Task: estimate the DFT-PBEsol result for inverse Heusler Fe2CoSi (F-43m) (+1.5% biaxial strain in the (001) plane).
Answer: cell volume per atom 10.7 Å^3/atom

Task: estimate the DFT-HSE06 result for LaScPd2Ga2 (P-3m1) (remark: doubtful: it includes the strain energy of another functional's geometry).
Answer: formation energy -0.99 eV per atom

Q: What does DFT-r2SCAN give for ZrSi2 (Cmcm) (+3% uniaxial strain along [100])?
A: The D(E) averaged from about 0.2 eV below to about 0.2 eV above EF is 0.257 states/eV per atom, the E(ε) − E(0) is 9.469 meV atom⁻¹ and the applied uniaxial stress (σ > 0 for tension) is 5.944 GPa.

Q: What does MACE-MPA-0+D3(BJ) (machine-learned potential) give for scheelite lutetium niobate (remark: doubtful: the cell is unstable against strain in DFT)?
A: The elastic tensor component C11 is 280.3 GPa, the elastic tensor component C12 is 124.6 GPa, the elastic tensor component C13 is 67.13 GPa, the elastic tensor component C33 is 215.6 GPa and the elastic tensor component C44 is 34.56 GPa.

Q: What does DFT-HSE06 give for rhombohedral MgIn2SnO6 (R3, no. 146) (+1% axial strain along [1-100] at fixed cross-section)?
A: The computed lowest direct band-gap energy E_dir is 3.437 eV.

Task: estimate the SevenNet-0 (machine-learned potential) result for orthorhombic Nb2Ti2CN2 (Imm2, no. 44).
Answer: formation energy -1.11 eV per atom

Q: What does DFT-r2SCAN give for rhombohedral CaCuF6 (R-3, no. 148)?
A: The formation energy is -2.35 eV per atom.

Task: estimate the rMS-RPBEl result for trigonal Ru2AlSi2 (P-3m1, no. 164).
Answer: cell volume per atom 14.4 Å^3/atom

Q: What does DFT-PBEsol give for fcc copper?
A: The cell volume per atom is 11.3 Å^3/atom.
As measured, it has a volume of 11.81 Å³/atom (diffraction).

Q: What does DFT (LDA) give for tetragonal Ti4MoAl3 (I4/mmm, no. 139)?
A: The D(E) averaged from about 0.2 eV below to about 0.2 eV above EF is 0.891 states/eV per atom.

Q: What does MACE-MPA-0 (machine-learned potential) give for cubic CaLaPdAu (F-43m, no. 216)?
A: The speed of sound (longitudinal, polycrystalline) is 3.181 km s⁻¹, the polycrystalline shear wave velocity is 1.526 km s⁻¹ and the Debye temperature ΘD from the average sound velocity is 175.1 K.

Q: What does DD-RSH-CAM give for monoclinic SrGe2I6 (C2/m, no. 12)?
A: The computed lowest direct band-gap energy E_dir is 3.518 eV.